DFT results

## BSe, sheet
N12-SX results
calculated band gap: 3.58 eV

## Zr₄C [Pm3̄m, No. 221]
PET-OMAD-S (machine-learned potential) results
atomic volume: 19.1 Å³/atom

## Fe₆AlCd [Pm3̄, No. 200], superlattice with 1/1 periodicity
optPBE-vdW results
formation energy: 0.13 eV/atom

## TaNbCSe₂, sheet, two monolayers stacked with a 180° twist, selenium above carbon
rev-vdW-DF2 results
calculated band gap: 0.00 eV

## W2IrPt [P2/m], 2 + 2 superlattice
DFT (PBEsol) results
density of states N(E) averaged over approximately EF ± 0.4 eV: 0.511 states/eV per atom

## ZnRuPt₃ [P2/m, No. 10], superlattice with 1/1 periodicity
r2SCAN meta-GGA results
density of states N(E) averaged over approximately EF ± 0.4 eV: 0.988 states/eV per atom

## CoZnGe [Amm2, No. 38]
DFT (PBEsol) results
calculated band gap: 0.00 eV

## CaCdSi2O6 [P4/mmm], 2 + 2 superlattice
HSE06 hybrid DFT results
formation energy: -2.40 eV/atom

## Cu3Ag3In2 [R-3m], 1 + 1 superlattice
SG4 results
formation energy: 0.03 eV/atom

## CaSn2S3 [P-3m1]
HSE06 hybrid DFT results
average electron effective mass: 0.23 m₀

## Y₂Hf₄C₃N₃ [P2/c, No. 13], superlattice with 2/2 periodicity
r2SCAN meta-GGA results
formation energy: -1.55 eV/atom

## Mn₂AlGa [P4/mmm, No. 123]
r2SCAN meta-GGA results
density of states N(E) averaged over approximately EF ± 0.4 eV: 0.473 states/eV per atom
spin polarisation of the electronic states near the Fermi level: -32.75 %
max. atomic spin moment ms: 2.958 Bohr magnetons
orbital magnetic moment of the most magnetic element: 0.011 Bohr magnetons

## 1T-TiS₂
rVV10 results
atomic volume: 19.5 Å³/atom
lab value: volume 18.96 Å³/atom (diffraction)

## NbPd₂Al [P6₃/mmc, No. 194]
DFT (PBEsol) results
atomic volume: 15.9 Å³/atom

## CuAl2-type Ta₂Ni [I4/mcm, No. 140]
DFT-LDA results
remark: doubtful: it includes the strain energy of another functional's geometry
formation energy: -0.24 eV/atom

## MnIrPt₂ [P4/mmm, No. 123]
r2SCAN meta-GGA results
remark: not the ground state
atomic volume: 14.6 Å³/atom

## Ti₄ZnGaN₂ [P3̄m1, No. 164], superlattice with 2/2 periodicity
r2SCAN meta-GGA results
formation energy: -1.25 eV/atom

## Ni₆CuAu [P2/m, No. 10], superlattice with 1/1 periodicity
TM results
remark: doubtful: it includes the strain energy of another functional's geometry
formation energy: 0.10 eV/atom

## Ba₄Hg₃Ga [Pmm2, No. 25]
PET-OMat-S (machine-learned potential) results
B0: 21 GPa

## NiIrGe2 [Pmc21], 1 + 1 superlattice
r2SCAN meta-GGA results
atomic volume: 14.5 Å³/atom

## RbO [Cmce, No. 64]
HSE06 hybrid DFT results
calculated band gap: 3.60 eV

## KBaSb [P6₃/mmc, No. 194]
HSEsol results
calculated band gap: 0.73 eV

## NiPdAl [P4/mbm], 1 + 1 superlattice
r2SCAN meta-GGA results
density of states N(E) averaged over approximately EF ± 0.4 eV: 0.507 states/eV per atom

## PbSnSe₂, sheet
r2SCAN meta-GGA results
remark: doubtful
IP: 5.91 eV